{"compound": "Th-Co compound ThCo", "space_group": "No. 221", "method": "r2SCAN", "calculated band-gap energy [eV]": 0.00}
{"compound": "LaTa3W2MoS12", "space_group": "P21/m", "method": "HSE06", "calculated band-gap energy [eV]": 1.33}
{"compound": "gallium titanium iridium oxide Ga7Ti8IrO28", "space_group": "No. 1", "method": "HSE06", "calculated band-gap energy [eV]": 3.21}
{"compound": "LuAuSn", "space_group": "F-43m", "method": "r2SCAN", "calculated band-gap energy [eV]": 0.00}
{"compound": "lithium iridium oxide Li2IrO3", "space_group": "No. 2", "experiment": "Li2IrO3 (C2/m): band gap 0.34 eV (optical conductivity onset)", "method": "HSE06", "calculated band-gap energy [eV]": 1.59}
{"compound": "calcium platinum silicide Ca2PtSi", "space_group": "No. 63", "method": "HSE06", "calculated band-gap energy [eV]": 0.00}
{"compound": "Ni5OF8", "space_group": "No. 2", "method": "r2SCANh", "calculated band-gap energy [eV]": 3.67}
{"compound": "potassium platinum antimonide K2PtSb2", "space_group": "No. 65", "method": "HSE06", "calculated band-gap energy [eV]": 0.00}
{"compound": "Co5O8", "space_group": "P-3m1", "method": "r2SCAN+U+rVV10", "calculated band-gap energy [eV]": 0.85}
{"compound": "ZnAs2O4", "space_group": "No. 14", "method": "HSE06", "calculated band-gap energy [eV]": 4.84}
{"compound": "calcium silver nitride Ca5Ag2N4", "space_group": "No. 130", "method": "r2SCAN", "calculated band-gap energy [eV]": 0.74}
{"compound": "potassium lanthanum vanadium oxide KLaVO4", "space_group": "No. 129", "method": "HSE06", "calculated band-gap energy [eV]": 2.94}
{"compound": "cesium barium bismuth iodide CsBa2BiI2", "space_group": "No. 164", "method": "HSE06", "calculated band-gap energy [eV]": 1.62}
{"compound": "silver tantalum sulfide Ag3TaS4", "space_group": "No. 121", "method": "HSE06", "calculated band-gap energy [eV]": 2.03}
{"compound": "actinium thorium oxide Ac2Th2O7", "space_group": "No. 227", "method": "HSE06", "calculated band-gap energy [eV]": 3.85}
{"compound": "silver copper titanium sulfide AgCu3TiS4", "space_group": "No. 215", "method": "HSE06", "calculated band-gap energy [eV]": 2.63}